Co2FeAl (F-43m, #216); r²SCAN; formation energy: -0.4 eV per atom; vs observed: Co2FeAl (alloy, Pm-3m): formation enthalpy = -0.2332 eV/atom (298 K, high-temperature direct synthesis calorimetry)
ordered CuIn0.5Ga0.5S2 (I-4, #82); GGA-PBE; magnetic moment per atom: 0.0 Bohr magnetons per atom
CsLuS2 (I-42d, #122); HSE; calculated minimum direct band gap: 4.07 eV; volumetric mass density: 4.19 g/cm3; E_hull (compound itself excluded from the hull): 160 meV per atom
Cu(AsF6)F (Imma, #74); r²SCAN+rVV10; magnetic moment per atom: 0.0 Bohr magnetons per atom
pyrite-type PtP2 (Pa-3); HSE; calculated minimum direct band gap: 2.15 eV
NdSeS (Immm, #71); r²SCAN+rVV10; cell volume per atom: 26 A^3/atom
NaCdO (P4/nmm, #129); HSE; cell volume per atom: 22 A^3/atom
BaS4O13 (C2/c); G0W0 with the Bethe-Salpeter equation (from r²SCAN); calculated optical bandgap at the G0W0/BSE level: 6.39 eV; lowest direct excitonic transition energy from G₀W₀ and the Bethe–Salpeter equation: 6.39 eV; calculated binding energy of the exciton associated with the optical gap: 2.70 eV
HfFeSi2 (Immm, #71); r²SCAN; formation energy: -0.6 eV per atom
Sr5Sn3 (I4/mcm); r²SCAN; volumetric mass density: 4.33 g/cm3; E_hull (compound itself excluded from the hull): 4 meV per atom; cohesive energy of the solid: 3.10 eV per atom; electronic density of states at the Fermi level N(E_F): 0.17 per eV per atom
aluminum phosphate (R-3m, #166); r²SCAN+rVV10; magnetic moment per atom: 0.0 Bohr magnetons per atom
CsKFe4O7 (P63mc, #186); r²SCAN; magnetic moment per atom: 0.0 Bohr magnetons per atom
NaH2P3O6F6 (C2/c, #15); r²SCAN+rVV10; formation energy: -2.4 eV per atom
ScHfPt (Fddd, #70); GGA-PBE; magnetic moment per atom: 0.0 Bohr magnetons per atom
potassium tetrafluoromanganate(III) (P21/c, #14); r²SCAN+U; volumetric mass density: 3.28 g/cm3; E_hull (compound itself excluded from the hull): -17 meV per atom
Sm2Rh2Pb (P4/mbm, #127); r²SCAN (remark: 4f moments left out); magnetic moment per atom: 0.0 Bohr magnetons per atom